First-principles data

compound	symmetry	system	functional	result	expt.
Ir<sub>3</sub>Sn<sub>4</sub>I<sub>2</sub>	P-3m1, #164	-	r2SCAN	mass density 9.26 g/cm3; cohesive energy per atom 4.28 eV atom⁻¹; DOS at the Fermi level 0.415 per eV per atom	-
HgBe<sub>2</sub>Te<sub>3</sub>	I-4m2, #119	-	HSE06	theoretical min. direct gap 1.96 eV	-
CsPd<sub>4</sub>AlGe<sub>2</sub>	P4/mmm, #123	-	r2SCAN	formation enthalpy -0.44 eV atom⁻¹	-
YSc(BO<sub>3</sub>)<sub>2</sub>	R-3, #148	-	r2SCAN	bulk modulus K 161 GPa	-
NaSnSi<sub>3</sub>P<sub>4</sub>	C2/m, #12	-	r²SCAN+rVV10	cell volume per atom 22.4 Å^3/atom	-
GeH<sub>6</sub>C<sub>2</sub>P<sub>2</sub>O<sub>6</sub>	P6<sub>3</sub>, #173	-	r²SCAN+rVV10	shear modulus of elasticity 13 GPa; elastic modulus (E) 32 GPa	-
tetragonal Mo<sub>2</sub>N (001) surface	-	-	the study of adsorption in HSE06+D4 (starting from r²SCAN's structures)	H adsorption energy (HSE06+D4) -0.52 eV	-
Ba<sub>2</sub>Pt	P-3m1, #164	-	r2SCAN	cell volume per atom 46.1 Å^3/atom	-
RbBiS2	R-3m	(10-14) surface	r²SCAN+rVV10	ionization potential (IP) 4.55 eV	-
In<sub>33</sub>Bi<sub>31</sub>O	Pm, #6	-	r²SCAN+rVV10	net magnetic moment μ 0.00 μB/atom	-
ZrNbCu<sub>2</sub>GeSi	I4mm, #107	-	r2SCAN	formation enthalpy -0.55 eV atom⁻¹	-
wurtzite-stannite Ag<sub>2</sub>HgSnS<sub>4</sub> (230) surface	-	-	r²SCAN+rVV10	γ<sub>surf</sub> 0.39 J/m2	-
petzite Ag3AuTe2	-	-	r²SCAN+rVV10	bulk modulus K 53 GPa	bulk modulus = 52 GPa (cubic petzite, powder, high-pressure XRD)
Li2SiTeO6	R3	-	HSE06	theoretical min. direct gap 5.80 eV	-
MgGaAlTe<sub>4</sub>	I-4, #82	-	r²SCAN+rVV10	mass density 4.66 g/cm3; formation energy with respect to competing phases 2 meV atom⁻¹; cohesive energy per atom 3.29 eV atom⁻¹	-
Ba<sub>2</sub>V<sub>2</sub>O<sub>7</sub> (010) surface	C2/m, #12	-	r2SCAN	γ<sub>surf</sub> 0.48 J/m2	-